DFT results

tetragonal ordered AlP₀.₅Sb₀.₅ (#123), pressurized to 3 GPa / GGA-PBE / atomic volume 19.6 A^3/atom
trigonal Mg₂SrCO (#156), under biaxial strain of -1.6% in the (101̄0) plane / GGA-PBEsol / atomic volume 15.1 A^3/atom
hexagonal WO₃ (#191) / WC / atomic volume 15.1 A^3/atom; vs experimental value: volume 14.99 Å³/atom (diffraction)
PdAuSn8 (C222), -0.75% biaxial strain in the (001) plane / r²SCAN / atomic volume 24.6 A^3/atom
monoclinic ordered Si₂.₅Ge₀.₅C₂ (#8) / GFN1-xTB (tight binding) / atomic volume 13.3 A^3/atom
orthorhombic PbSrAsI (#25), pressurized to 2 GPa / PET-OMAD-S (machine-learned potential) / atomic volume 40.9 A^3/atom
cubic ordered Si₀.₆₂₅Ge₀.₃₇₅ (#215), uniaxial strain ∥ [110]: -2.25% / SevenNet-0 (machine-learned potential) / atomic volume 21.3 A^3/atom
CuI-V, uniaxial strain ∥ [110]: +2% / optB88-vdW / atomic volume 26.9 A^3/atom; vs experimental value: unstrained CuI (F-43m): volume 29.08 Å³/atom (diffraction)
cubic NbC, pressurized to 1.5 GPa / RPBE / atomic volume 11.3 A^3/atom; vs experimental value: NbC (Fm-3m) at ambient pressure: volume 11.16 Å³/atom (diffraction)
SrCa3F8 (Pm-3m) / MACE-MPA-0 (machine-learned potential) / atomic volume 14.8 A^3/atom
hexagonal AlN (#194) / SevenNet-0+D3(BJ) (machine-learned potential) / atomic volume 8.0 A^3/atom; vs experimental value: AlN (P63mc): volume 10.43 Å³/atom (diffraction)
Cd7S6Se (R3m) / PW91 / atomic volume 26.8 A^3/atom